Computed values

hexagonal PdInBi (space group P6_3mc, No. 186) was studied in PET-OMat-S (machine-learned potential), where its softest optical mode frequency at q = 0 (negative if unstable) equals 38.26 cm-1. LaCo2Si2 (space group I4/mmm) (on the lattice of LaOs2Si2) was studied in PBEsol+SOC, where its near-Fermi-level density of states (DOS, window half-width ≈ 0.2 eV) equals 0.761 states/eV per atom, its maximum local spin moment equals 0.651 Bohr magnetons and its largest single-atom μ_orb (magnitude) equals 0.033 Bohr magnetons. Within PBEsol, tetragonal LuSi2TaO8 (space group I-4m2, No. 119) is found to have a formation energy from the elements of -3.04 eV atom⁻¹. Within r2SCAN0, tetragonal WO3 (space group P4/nmm, No. 129) is found to have an average volume per atom of 13.7 Å3/atom. When WO3 (P4/nmm) is measured, the volume is 13.83 Å³/atom (diffraction). Within r2SCAN, Ta2WGe2Si4 (space group C222) is found to have a room-temperature resistivity of 28.5 μΩ-cm. Within HSE06, Rb3K3OS2 (space group Fmm2) is found to have a softest optical mode frequency at q = 0 (negative if unstable) of -51.51 cm-1. Within MACE-MPA-0 (machine-learned potential), zircon-type BiVO4 (+1.6% strain applied along the [100] axis) is found to have a softest optical mode frequency at q = 0 (negative if unstable) of 56.97 cm-1. monoclinic Rb2ThBr2I4 (space group C2/m, No. 12) was studied in r2SCAN (remark: doubtful), where its reciprocal of the direction-averaged inverse hole effective mass equals 1.329 m0.